At the PBE level, the (11-20) surface of PdGa2Al2Ge (R3m) (4.3 Å film) shows a density of states within about 0.2 eV of the Fermi level of 0.371 states/eV per atom.
At the PBEsol level, Pt2 Si1 (100) (I4/mmm) (9.8 Å thick layer) shows a work function of 5.3 eV. When Pt2 Si1 (I4/mmm) is measured, the work function is 5.6 eV (approximate mid-value of reported values).
According to r2SCAN, Be1 Co2 Ti1 (110) (Fm-3m) (5.9 Å thick layer) (remark: doubtful: it includes the strain energy of another functional's geometry) has a surface energy of 2.9 J/m².
According to PBEsol, Al2 Cu1 Ni1 (P4/mmm) has a volume of 12 Å³ per atom.
According to RPBE, wurtzite AlAs (P63mc) has a volume of 24 Å³ per atom. In the lab, AlAs (F-43m) shows a volume of 22.67 Å³/atom (diffraction).
At the LDA level, an atomically thin sheet of As1 Cl1 Fe2 (P4mm) (4 monolayers) shows a magnetic moment of 1.2 μB per atom.
At the SevenNet-l3i5+D3(BJ) (machine-learned potential) level, O_N in Ga3 N1 P2 (P3m1) (on 1 of 4 sublattice sites) shows a substitution energy of -2.3 eV.
At the PBEsol level, As1 P1 S4 Sb4 (Cm) shows a formation energy of -0.2 eV per atom.
At the r²SCAN+rVV10 level, HgIn2 (I4/mmm) shows a density of states within about 0.4 eV of the Fermi level of 0.409 states/eV per atom.
At the MS2 level, an atomically thin sheet of CdI2-type HfS2 (1L nanosheet) shows an ionization energy of 6.6 eV.
According to PBE, O_N (next to 2 Al, 1 In and 3 Sc) in Al1 In1 N6 Sc4 (C2/m) (16.7% O doping) has a lattice constant a of 16.37 Å, a lattice constant b of 3.192 Å, a lattice constant c of 5.487 Å, a mean distance from the doped site to its 6 nearest neighbours of 2.318 Å and a change in volume per atom of 0.690 %.
According to LDA, Zn_Ni in B1 Ni2 (I4/mcm) (on 1 of 16 sublattice sites) has a density of states within about 0.4 eV of the Fermi level of 0.543 states/eV per atom.
According to HSE06@PBE, v_O^{0} (next to 1 Si) in Mg1 O3 Si1 (C2/m) (30 atoms per supercell) has a calculated widest gap near the Fermi level of 4.533 eV and a calculated gap between filled and empty levels of 4.533 eV. Experimentally, undoped Mg1 O3 Si1 (enstatite, Pbca) has a band gap of 8.8 eV (300 K, normal-incidence specular reflectance).
According to PBEsol, Ge_Sn (4-fold site) in Ba1 Sn5 (P6/mmm) (3.33% Ge doping) has a lattice constant a of 5.343 Å, a lattice constant c of 7.010 Å, a mean distance from the doped site to its 4 nearest neighbours of 2.931 Å and a change in volume per atom of -0.810 %.
At the PBEsol level, the (11-20) surface of ZrTiN2 (P-6m2) (6.1 Å film) shows a mean distance to the nearest neighbour of 2.034 Å, a distance between the film's outermost nuclei of 4.690 Å and a shortest distance between two atoms of 1.960 Å.
According to r²SCAN+rVV10, a (110)-oriented slab of Al1 Au1 Ga1 (thickness: approx. 11 Å) has a density of states within about 0.2 eV of the Fermi level of 0.291 states/eV per atom.